HSE run on CuLuO2 (R-3m, No. 166), temperature: 300 finished: lattice thermal conductivity along c at 300 K by the Boltzmann equation in HSE06 = 34.37 W/(m K)
HSE run on CdSe (Pa-3) finished: volume = 26.4 Å³/atom; vs measured: CdSe (P63mc): volume = 28.05 Å³/atom (diffraction)
r2SCAN+rVV10 run on HfSbTa2 (Cmcm, No. 63) finished: shear modulus = 54 GPa, Young's modulus = 146 GPa
r²SCAN run on O3Rh2 (Pbcn, No. 60) finished: electronic permittivity by r2SCAN = 14.79
r²SCAN run on AlGeY (Cmcm, No. 63) finished: bulk modulus = 88 GPa
Boltzmann equation in r2SCAN, with Cd's mass set to 173 run on Mg2HgCdS4 (I-42m), temperature: 300, mass of: Cd, mass: 173.0 finished: mean lattice thermal conductivity at 300 K by the Boltzmann equation in r2SCAN, with one element's mass changed = 3.92 W/(m K), lattice thermal conductivity in its best direction at 300 K by the Boltzmann equation in r2SCAN, with one element's mass changed = 4.82 W/(m K), lattice thermal conductivity in its worst direction at 300 K by the Boltzmann equation in r2SCAN, with one element's mass changed = 2.11 W/(m K), ratio of the best direction's lattice thermal conductivity to the worst's at 300 K by the Boltzmann equation in r2SCAN, with one element's mass changed = 2.28, mean lattice thermal conductivity with one isotope of each element at 300 K by the Boltzmann equation in r2SCAN, with one element's mass changed = 3.99 W/(m K), mean width of the phonons, as a share of their frequency, at 300 K by the Boltzmann equation in r2SCAN, with one element's mass changed = 2.11 %
r2SCAN with the gap of HSE06, with independent particles run on Pb2HfTiO6 (Pc) finished: film's extinction coefficient k at 532 nm = 0.00, film's refractive index n at 532 nm = 2.46
r2SCAN+U run on Co4B6O13 (I-43m) finished: energy of formation = -2.24 eV/atom